Simulation summary

formula; space group; method; remark; result; experiment
HfWC2; P63/mmc; r²SCAN; -; volume per atom 11.2 A^3/atom; -
Hg3AsS4Cl; P63mc; r2SCAN+D4; -; volume per atom 24.4 A^3/atom; -
Li4Fe2Zr2O9; Pmma; r2SCAN+U; -; E_form -2.65 eV atom⁻¹; -
TiOsGa; P63/mmc; GGA-PBE; -; volume per atom 15.0 A^3/atom; -
NiMo2O7; C2; r2SCAN+U; -; E_form -1.77 eV atom⁻¹; -
K2CrMnAs2; Pccm; r²SCAN; -; volume per atom 24.8 A^3/atom; -
KN2(NH2); Cmme; r²SCAN; -; "ρ 1.29 g/cm3; energy above the lowest-energy combination of other phases 31 meV atom⁻¹; cohesive energy 3.57 eV atom⁻¹"; -
Fe3Co2Ni9P7; P-6; GGA-PBEsol; -; "site magnetic moment (max.) 1.15 μ_B; saturation magnetic polarisation J_s 0.13 T; unsigned degree of spin polarisation at E_F 27 %"; -
La3SbO3F3; R-3m; HSE; -; theoretical smallest valence-to-conduction band separation at the same k-point 2.53 eV; -
LiMg4GaO6; C2/m; HSE; -; theoretical VBM–CBM gap 6.18 eV; -
Cs2SnSe3; Cmcm; r2SCAN+rVV10; -; volume per atom 37.3 A^3/atom; Cs2SnSe3 (C2/m): volume 41.20 Å³/atom (diffraction)
CaFeF5; C2/c; r2SCAN+U; -; "relative volume change on filling with lithium 7.6 %; average Li insertion potential vs. Li metal 2.89 V; average Li binding energy at interstitial sites 2.89 eV atom⁻¹; moles of Li atoms taken up per mole of host formula units 1; ΔE vs. competing phases (Li-filled host) 81 meV atom⁻¹"; -
NiBeB; Cmcm; GGA-PBE; -; E_form -0.17 eV atom⁻¹; -
LuMnGe; Pnma; r²SCAN; -; "ρ 8.96 g/cm3; energy above the lowest-energy combination of other phases -25 meV atom⁻¹; cohesive energy 4.48 eV atom⁻¹; N(E_F) 0.66 per eV per atom"; -
A15 triniobium aluminide; Pm-3n; GGA-PBE; -; magnetic moment 0.00 μB per atom; -
Rh6Al7; R-3m; r²SCAN; -; magnetic moment 0.00 μB per atom; -
H3Br4O2Cl; P1; r²SCAN; or more; hole effective mass in the heaviest direction 50 m₀; -
MgTiN2; P3m1; GGA-PBE; -; volume per atom 11.1 A^3/atom; -
fergusonite yttrium niobate; -; evGW0; -; theoretical VBM–CBM gap 5.93 eV; band gap 4.4 eV (transmittance)
La2NiAlO6; P21/c; PBEsol+DMFT at 600 K; -; proportion of states on the magnetic ions at that gap's poorer edge 10 %; -
LiAgI2; I41/amd; DD-RSH-CAM with spin-orbit coupling; -; theoretical minimum direct energy gap less the fundamental gap with the dielectric-dependent range-separated hybrid DD-RSH-CAM 0.70 eV; -
Pt2InSe3; R-3m; r²SCAN; -; volume per atom 23.9 A^3/atom; -
hexagonal Mn5Si3; P63/mcm; r²SCAN; -; "site magnetic moment (max.) 3.25 μ_B; saturation magnetic polarisation J_s 1.62 T; unsigned degree of spin polarisation at E_F 8 %; ferromagnetic stabilization energy relative to the lowest competing magnetic order 88 meV per magnetic atom"; ordered moment 2.3 μB (for Mn, the largest of the sites' moments)
Y3Zr7Si8; P-62m; r²SCAN; -; "ρ 5.27 g/cm3; energy above the lowest-energy combination of other phases 189 meV atom⁻¹; cohesive energy 5.73 eV atom⁻¹; N(E_F) 0.71 per eV per atom"; -
Cs2BaCaSb2; P4/nmm; HSE; -; theoretical VBM–CBM gap 1.71 eV; -
CsPtSn; F-43m; r²SCAN; -; "ρ 6.25 g/cm3; energy above the lowest-energy combination of other phases 231 meV atom⁻¹; cohesive energy 3.48 eV atom⁻¹"; -
Mg4TlAs3; P4/mmm; HSE; -; theoretical VBM–CBM gap 0.80 eV; -
Mg2MnMoO6; R3; r2SCAN+U+rVV10; -; magnetic moment 0.00 μB per atom; -
TlBaBiSnTe5; Cmc21; r2SCAN+rVV10; -; "cohesive energy 3.25 eV atom⁻¹; N(E_F) 0.018 per eV per atom"; -
half-Heusler ZrRuTe; -; GGA-PBE; -; volume per atom 21.0 A^3/atom; -
Ra2AcNbO6; I4/m; r2SCANh; -; volume per atom 17.2 A^3/atom; -
cesium calcium chloride; P63/mmc; HSE; -; theoretical VBM–CBM gap 6.47 eV; -